DFT results

Fe₂LiKO₄ [P6₃22] by DFT (r2SCAN) → mass density 2.99 g/cm³, energy relative to competing phases 21 meV atom⁻¹, E_coh 4.74 eV per atom
CrFeTlF₆ [I-4m2] by PBE+U → largest site-resolved magnetic moment 3.45 μ_B, magnetisation μ0M 0.60 T, energy gain of the FM state over the most stable alternative spin configuration 6 meV per magnetic atom
Pd₄Co₅H [I4/mmm] by DFT (r2SCAN) → atomic volume 12 Å3/atom
CrZnF₇ [Imma] by r2SCAN+U (remark: the magnetic order is undecided) → net spin moment 0.0 μB per atom
DyLuS3 [R3], gap: HSE06, wavelength: 589, thickness: 500 by an independent-particle absorption spectrum (PBE, shifted to HSE06's gap) (remark: 4f levels left out) → calculated blueshift of the optical absorption onset from the electronic band gap 0.45 eV, spread of the absorption onset energy E_onset between polarisations 0.03 eV, abs. coeff. (589 nm) 0.00 per μm, photovoltaic efficiency limit for an absorber thickness of 500 nm 1.0 %, optical constant n at 589 nm 2.55, birefringence at 589 nm 0.071
CuLaSi [P6₃/mmc] by DFT (PBE) → net spin moment 0.0 μB per atom
RbMnO2 [Cmcm] by r2SCAN+rVV10 → formation energy per atom -1.9 eV per atom
HfFe₂MnO₆ [R3] by r2SCAN+U → atomic volume 11 Å3/atom
α-BeSO₄ by DFT (r2SCAN) → atomic volume 12 Å3/atom; vs experimental value: volume 11.59 Å³/atom (diffraction)
BeCoB₂ [Pmc2₁] by DFT (r2SCAN) → atomic volume 7 Å3/atom
HgLa₃N [Imma], NM calculation by DFT (r2SCAN) → calculated Eg 0.0 eV
MnSr₃Te₄ [R-3m] by r2SCAN+rVV10 → mass density 5.11 g/cm³, energy relative to competing phases 63 meV atom⁻¹, E_coh 4.02 eV per atom